Computed values

Q: What does SOGGA give for orthorhombic HoSCl [Pmmn] (remark: doubtful: the cells may be in different spin or electronic states, so their differences needn't come from the stated change)?
A: The largest spin moment on one atom is 3.770 μB.

Q: What does PET-OMat-S (machine-learned potential) give for NbNi2 [I4/mmm]?
A: The formation energy is -0.24 eV per atom.

Task: estimate the GGA-PBEsol result for Mg3Ag2P2S [P4/mmm] (at 12 GPa).
Answer: volume 15.7 Å³ per atom

Q: What does TASK give for trigonal Pd3V2S8 [P-3m1]?
A: The electron effective mass is 0.83 electron masses.

Q: What does OFR2 give for orthorhombic CaTi2O4 [Cmcm]?
A: The density of states within about 0.4 eV of the Fermi level is 0.436 states/eV per atom.

Q: What does OFR2 give for orthorhombic HfZrV6N8 [Fmmm]?
A: The density of states within about 0.4 eV of the Fermi level is 0.787 states/eV per atom.

Task: estimate the r²SCAN result for orthorhombic In5N2As3 [Imm2].
Answer: volume 22.4 Å³ per atom

Q: What does r²SCAN give for monoclinic KGeVCl6 [C2] (++−− spin pattern)?
A: The largest spin moment on one atom is 2.030 μB.

Experimentally, PbSn4S5 (montesite) has a density of 5.66 g/cm³ (natural, massive; species status uncertain).
Q: What does r²SCAN give for PbSn4S5 [R-3m]?
A: The density is 5.609 g/cm³, the mean distance to the nearest neighbour is 2.913 Å, the lattice constant a is 4.131 Å, the lattice constant c is 50.62 Å and the mean distance from the S site to its 6 nearest neighbours is 2.922 Å.

Q: What does GGA-PBEsol give for orthorhombic RhAgCu6 [Pmm2]?
A: The density of states within about 0.4 eV of the Fermi level is 0.500 states/eV per atom.

When VO (Fm-3m) is measured, the volume is 8.57 Å³/atom (diffraction).
Q: What does MACE-MPA-0 (machine-learned potential) give for tetragonal VO [I-4m2] (remark: doubtful: it relaxed to a cell whose proportions differ from the given one's by over 8%)?
A: The volume is 12.4 Å³ per atom.

Q: What does r²SCAN give for tetragonal In2BiSb [P-4m2]?
A: The bulk modulus is 40 GPa.

Q: What does rev-vdW-DF2 give for LiCdI3 [C2/m] (+1.6% uniaxial strain along [100], other dimensions held)?
A: The calculated smallest direct gap is 2.337 eV.

Task: estimate the GGA-PBEsol result for hexagonal CaYSe2 [P6_3/mmc].
Answer: volume 24.2 Å³ per atom

Task: estimate the r²SCAN result for WAlO4 [Cmmm] (+1.5% biaxial strain in the (001) plane).
Answer: longest distance from W to its first shell of neighbours 2.009 Å and strain normal to the (001) plane -0.901 %

Task: estimate the r²SCAN result for In2Ru [P4/mmm].
Answer: calculated band gap 0.00 eV